* CIN in R3m, at 2 GPa: rVV10 lowest zone-centre optic mode frequency (negative when imaginary) 162.7 1/cm
* MnPt2Ga in Fm-3m, no. 225: PET-OMat-S (machine-learned potential) mean atomic volume 15.0 Å³ per atom
* Na2AlGaS4 in I-4, no. 82: GGA-PBEsol εs 8.2
* Cu3Sn in P63/mmc, no. 194, (0001) plane strained biaxially by -2%: GGA-PBEsol mean atomic volume 13.6 Å³ per atom; vs experimental value: unstrained Cu3Sn (Cmcm): volume = 14.29 Å³/atom (293 K, diffraction)
* Y3Ir2Pd in P4/mmm, no. 123: r²SCAN D_calc 10.27 g/cm^3, mean nearest-neighbour distance 2.962 angstrom, cell length a 3.397 angstrom, c-axis lattice parameter 10.61 angstrom, ⟨d⟩ from the Pd site to its 14 NNs 3.206 angstrom
* BaSr3Zn2As2Sb2 in Pm, no. 6: evGW@r²SCAN theoretical bandgap 1.06 eV
* CrFeCoSi in F-43m, no. 216: vdW-DF-cx net spin moment 0.75 Bohr magnetons per atom; vs experimental value: CrFeCoSi (alloy, Fm-3m): saturation moment per atom = 0.705 μB (saturation magnetization)
* ordered In0.75Al0.25Sb in R3m, no. 160: optB88-vdW mean atomic volume 35.3 Å³ per atom
* La3ZnN3 in P4/mmm, no. 123: vdW-DF mean atomic volume 19.3 Å³ per atom
* CdMg2O3 in P3m1: ωB97X theoretical Eg^dir 7.361 eV
* Ca2Cu3Sn in R-3m, no. 166, constrained to the Ca2Pt3Sn lattice: HSE electronic DOS in a window of about ±0.2 eV centered on the Fermi energy 0.382 states/eV per atom
* Na4Be4AsP3 in Imm2, no. 44: GGA-PBEsol mean atomic volume 17.3 Å³ per atom
* TiZrSn2Sb2 in P4mm: LDA electronic DOS in a window of about ±0.2 eV centered on the Fermi energy 0.499 states/eV per atom
* CsKAsH in P3m1, no. 156: HSE theoretical Eg^dir 1.700 eV
* La3CuSnSe7 in P63, no. 173, uniaxially strained by -3% along [11-20]: r²SCAN lowest zone-centre optic mode frequency (negative when imaginary) 31.72 1/cm
* LiBaSrCuO4 in Pmmm, no. 47: SevenNet-l3i5 (machine-learned potential) K0 77 GPa